When β-NaFeO2 is calculated with BEEF-vdW, the volume per atom is 14.0 Å³ per atom. As measured, NaFeO2 (Pna21) has a volume of 13.60 Å³/atom (diffraction).

We ran r2SCAN+D4 on orthorhombic K3SbS4 and found that its ΔHf is -1.07 eV/atom.

When β-FeSe (P4/nmm) is calculated with BEEF-vdW, the spin moment per Fe atom is 2.72 μB.

When perovskite KCuF3 (I4/mcm) is calculated with r2SCAN+D3, the volume per atom is 13.1 Å³ per atom. As measured, KCuF3 (I4/mcm) has a volume of 13.48 Å³/atom (diffraction).

We ran DFT-PBE on orthorhombic SrH2 and found that its unit cell dimension a is 6.362 angstrom, its unit-cell parameter b is 3.857 angstrom and its unit-cell edge length c is 7.300 angstrom. Experiment gives SrH2 (Pnma) a = 6.382, b = 3.874, c = 7.322 Å (powder X-ray diffraction, on the paper's own axes).

We ran r2SCAN+D3 on halite (NaCl) and found that its total (electronic + ionic) dielectric constant is 5.2. As measured, NaCl (Fm-3m) has a static permittivity of 6.12 (298 K, DC).

We ran BLYP on CuFeS2 (I-42d) and found that its unit cell dimension a is 5.372 angstrom and its unit-cell edge length c is 10.611 angstrom. In the lab, it shows a = 5.286, c = 10.419 Å (chalcopyrite, tetragonal, 4.2 K, powder neutron diffraction).

When zinc-blende InP is calculated with PBE0 (remark: without LO-TO splitting), the ω_max(Γ) is 302 cm⁻¹. When it is measured, the highest zone-centre phonon is 306.9 cm⁻¹ (zinc blende (B3), confocal micro-Raman).

When B1 AgBr is calculated with BEEF-vdW, the frequency of the q = 0 transverse optical mode is 66.0 cm⁻¹. Experiment gives it a zone-centre TO phonon of 79.63 cm⁻¹.

When CeSi (Pnma) is calculated with revPBE, the volume per atom is 23.8 Å³ per atom. Measurements on it find a volume of 24.42 Å³/atom (diffraction).

We ran BEEF-vdW on scheelite-type SrMoO4 and found that its unit cell dimension a is 5.493 angstrom and its unit-cell edge length c is 12.309 angstrom. Experimentally, it has a = 5.39, c = 12.02 Å (tetragonal).

We ran r2SCAN+D3 on orthorhombic Bi2S3 (remark: without LO-TO splitting) and found that its ω_max(Γ) is 306 cm⁻¹.

When β-GeS2 (using the r2SCAN-rVV10 relaxed structure) is calculated with B3LYP (remark: it relaxed far from the starting structure), the calculated direct band gap is 3.79 eV.

When Tl2Te (C2/c) is calculated with PBE+D3, the ΔHf is -0.27 eV/atom. Measurements on it find a formation enthalpy of -92 kJ/mol (298 K).

When KSb (P2_1/c) is calculated with r2SCAN+rVV10, corrected for spin-orbit coupling, the ΔHf is -0.57 eV/atom. As measured, KSb (P21/c) has a formation enthalpy of -83 kJ/mol (298 K, thermochemical tables).

We ran HSEsol on PbHfO3 (Pbam) and found that its ΔHf is -2.64 eV/atom.

When TeCl4 (C2/c) is calculated with PBE0 (remark: it relaxed far from the starting structure), the volume per atom is 39.4 Å³ per atom. Experiment gives it a volume of 29.59 Å³/atom (173 K, diffraction).

When YVO4 (I41/amd) is calculated with DFT (LDA) (remark: the highest of several in any direction), the longitudinal optical phonon frequency at the Γ point is 974 cm⁻¹.

When LaIn3 (Pm-3m) is calculated with B3LYP, the volume per atom is 28.7 Å³ per atom.

We ran HSE06+D3 on YNiSi3 (Cmmm) and found that its volume per atom is 15.4 Å³ per atom. When YNiSi3 (Amm2) is measured, the volume is 16.59 Å³/atom (diffraction).

When rock-salt VN (Fm-3m) is calculated with RPBE (remark: in its own antiferromagnetic order), the magnetization M is 0.00 Bohr magnetons per atom.

When V5Ge3 (I4/mcm) is calculated with DFT-PBEsol, the spin moment per V atom is 0.00 μB.

When half-Heusler TiCoSb is calculated with B3LYP, the spin moment per Ti atom is 0.00 μB and the spin moment per Co atom is 0.00 μB.

We ran RPBE on frohbergite (FeTe2) and found that its spin moment per Fe atom is 0.00 μB.

When NdB6 (Pm-3m) is calculated with BLYP (remark: 4f levels left out), the calculated E_gap is 0.00 eV.

We ran r2SCAN+D3 on In2Te3 (Imm2) (remark: of the electrons alone, at long wavelengths) and found that its optical index n is 3.01 and its birefringence is 0.00716.

We ran rev-vdW-DF2 on La5Si3 (I4/mcm) and found that its ΔHf is -0.62 eV/atom.

We ran revPBE on NaYbP2S6 (P-1) and found that its ΔHf is -0.75 eV/atom.

When Th3P4-type Hf3N4 is calculated with rVV10, the elastic stiffness c33 is 371 GPa, the elastic stiffness c44 is 97.4 GPa and the elastic stiffness c66 is 97.4 GPa.

When zircon-type ScPO4 (I4_1/amd) is calculated with revPBE (remark: the highest of several in any direction), the longitudinal optical phonon frequency at the Γ point is 1136 cm⁻¹.

When TaMn2 (P63/mmc) is calculated with vdW-DF3-opt2, the ΔHf is -0.27 eV/atom. As measured, it has a formation enthalpy of -43.51 kJ/mol (C14 Laves, MgZn2-type, high-temperature direct synthesis calorimetry).

When monoclinic NaSbS2 (C2/c) is calculated with DFT (r2SCAN), the ΔHf is -0.81 eV/atom.